Computed values

PET-MAD-S 1.6+D3(BJ) (machine-learned potential) predicts that Hg3S2Se [#146] has a mean atomic volume of 27 A^3/atom.

SevenNet-0 (machine-learned potential) predicts that La2FeAlO6 [#148] has a mean atomic volume of 12 A^3/atom.

SevenNet-l3i5 (machine-learned potential) gives GeSn4S2Te3 [#107] (at 1 GPa) a mean atomic volume of 28 A^3/atom.

GGA-PBE gives LaLuS3 [#11] a mean atomic volume of 25 A^3/atom.

PET-OMAD-S (machine-learned potential) gives Pb2SnSe3 [#63] a mean atomic volume of 28 A^3/atom.

DFT-LDA gives Bi2SeTe2 [#166] a mean atomic volume of 31 A^3/atom.

CHGNet 0.3.0 (machine-learned potential) gives Ti4C3N [R-3m] (-1% biaxial strain in the (0001) plane) a mean atomic volume of 10 A^3/atom.

WC predicts that TiNb [#59] has a mean atomic volume of 17 A^3/atom.

r²SCAN predicts that ordered Ge0.25Si0.75O2 [#149] (P312 order with 50% unlike pairs) has a mean atomic volume of 16 A^3/atom.

GGA-PBE gives ordered InP0.25As0.75 [#25] a mean atomic volume of 29 A^3/atom.

PET-OMat-S+D3(BJ) (machine-learned potential) predicts that HfZrSi2O8 [#38] has a mean atomic volume of 11 A^3/atom.

GGA-PBEsol gives Mn3InC [#221] (spins ferromagnetic) a mean atomic volume of 12 A^3/atom.

MACE-MPA-0 (machine-learned potential) predicts that ordered In0.25Ga0.75N [#8] has a mean atomic volume of 13 A^3/atom.

GGA-PBEsol predicts that hexagonal close-packed La has a mean atomic volume of 34 A^3/atom. Measurements on La (Fm-3m) find a volume of 37.30 Å³/atom (diffraction).

PBEsol+D3 predicts that CsGeCl3 [#160] (remark: doubtful: this method may have relaxed the cell to another structure than the given one) has a mean atomic volume of 28 A^3/atom.

MACE-MPA-0 (machine-learned potential) predicts that ordered In0.75Al0.25N [#7] has a mean atomic volume of 15 A^3/atom.